Calculations on Sn2STe (Pm) (with the lattice vectors of Ge2STe) with DFT-PBEsol yield a density of states within about 0.2 eV of the Fermi level of 0.187 states/eV per atom.
Calculations on an ultrathin sheet of MoWTaS6 (+1.2% in-plane biaxial strain) with DFT (r2SCAN) yield a density of states within about 0.2 eV of the Fermi level of 0.246 states/eV per atom, an energy relative to the unstrained cell of 4.732 meV/atom and a mean in-plane stress, positive in tension of 2.000 N/m.
With DFT (LDA), we obtain for Ga2NAs (P3m1) a density of states within about 0.2 eV of the Fermi level of 0.120 states/eV per atom.
With PBE+D4, we obtain for Sr2CuO2Br2 (I4/mmm) (+2.4% biaxial strain in the (100) plane) a density of states within about 0.2 eV of the Fermi level of 0.137 states/eV per atom, an energy relative to the unstrained cell of 5.343 meV/atom and a mean in-plane stress, positive in tension of 1.732 GPa.
Calculations on PbSi3C2Ge2 (P3m1) (at 6 GPa) with GFN1-xTB (tight binding) yield a density of states within about 0.2 eV of the Fermi level of 0.202 states/eV per atom.
With PBEsol+SOC, we obtain for HgPt (P4/mmm) a density of states within about 0.2 eV of the Fermi level of 0.269 states/eV per atom and a mean Fermi velocity of 10.11 10⁵ m/s.
Calculations on B2NSb (R3m) with AM05 yield a density of states within about 0.2 eV of the Fermi level of 0.208 states/eV per atom and a mean Fermi velocity of 4.863 10⁵ m/s.
Calculations on L12 FeNi3 with DFT (LDA) yield a density of states within about 0.2 eV of the Fermi level of 0.817 states/eV per atom, a mean Fermi velocity of 2.682 10⁵ m/s, a spin polarisation near the Fermi level of -60.23 % and a largest spin moment on one atom of 2.753 μB. In experiments on FeNi3 (Pm-3m), the ordered moment is 2.97 μB (for Fe, neutron diffraction).
With DFT (LDA), we obtain for Co6MoTi (P-6m2) ((0001) in-plane biaxial strain of +2.4%) a density of states within about 0.2 eV of the Fermi level of 1.093 states/eV per atom.
With DFT (LDA), we obtain for FeMn (P4/mmm) ((100) in-plane biaxial strain of -1.5%) (remark: doubtful) a density of states within about 0.2 eV of the Fermi level of 1.399 states/eV per atom, a mean Fermi velocity of 3.394 10⁵ m/s, an energy relative to the unstrained cell of 10.21 meV/atom and a mean in-plane stress, positive in tension of -11.60 GPa.
Calculations on Zr3HfSi4 (Pm) (with the lattice vectors of HfTi3Si4) with DFT-PBEsol yield a density of states within about 0.2 eV of the Fermi level of 0.226 states/eV per atom.
With DFT-PBEsol, we obtain for Al3Ru2Nb3 (Pmm2) a density of states within about 0.2 eV of the Fermi level of 0.596 states/eV per atom.
Calculations on GeSi2C2Sn (P3m1) with rev-vdW-DF2 yield a density of states within about 0.2 eV of the Fermi level of 0.122 states/eV per atom.
Calculations on Ti2HfSi2 (I4/mmm) ((110) in-plane biaxial strain of -1.2%) with DFT-PBE yield a density of states within about 0.2 eV of the Fermi level of 0.683 states/eV per atom, an energy relative to the unstrained cell of 4.406 meV/atom and a mean in-plane stress, positive in tension of -3.485 GPa.
With DFT-PBE, we obtain for Ni3Co3Fe2 (Pmmm) ((001) in-plane biaxial strain of +4.5%) a density of states within about 0.2 eV of the Fermi level of 0.828 states/eV per atom, a spin polarisation near the Fermi level of -56.85 % and a largest spin moment on one atom of 2.698 μB.
With PW91, we obtain for CsCl-type lithium auride (Pm-3m) (+3% (111) biaxial strain, out-of-plane dimension fixed) a density of states within about 0.2 eV of the Fermi level of 0.226 states/eV per atom, a mean Fermi velocity of 11.11 10⁵ m/s, an energy relative to the unstrained cell of 10.70 meV/atom and a mean in-plane stress, positive in tension of 3.492 GPa.
With PBE+D3(BJ), we obtain for AlB3N3P (P3m1) (at a pressure of 1 GPa) a density of states within about 0.2 eV of the Fermi level of 0.090 states/eV per atom.
With DFT (r2SCAN), we obtain for Hf2N (dihafnium nitride) (P4_2/mnm) (uniaxially strained by +3% along [001], zero transverse strain) a density of states within about 0.2 eV of the Fermi level of 0.424 states/eV per atom.
With DFT-PBEsol, we obtain for SnAuMgAg (F-43m) a density of states within about 0.2 eV of the Fermi level of 0.307 states/eV per atom and a mean Fermi velocity of 8.856 10⁵ m/s.
With DFT (r2SCAN), we obtain for Ta6C2N (P312) ((0001) in-plane biaxial strain of +1.5%) a density of states within about 0.2 eV of the Fermi level of 0.317 states/eV per atom.
Calculations on GeSn9 (R3m) with DFT (LDA) yield a density of states within about 0.2 eV of the Fermi level of 0.082 states/eV per atom.
Calculations on TaWS4 (P-6m2) with DFT-PBEsol yield a density of states within about 0.2 eV of the Fermi level of 0.387 states/eV per atom.
With DFT (LDA), we obtain for MnFeCoNi (P2/m) (-2.25% biaxial strain in the (001) plane, other dimensions held) a density of states within about 0.2 eV of the Fermi level of 1.460 states/eV per atom, a mean Fermi velocity of 2.279 10⁵ m/s, a spin polarisation near the Fermi level of 10.72 % and a largest spin moment on one atom of 2.118 μB.
Calculations on MnFe2Co2 (Fmmm) with DFT (r2SCAN) yield a density of states within about 0.2 eV of the Fermi level of 0.745 states/eV per atom, a spin polarisation near the Fermi level of -28.97 % and a largest spin moment on one atom of 2.795 μB.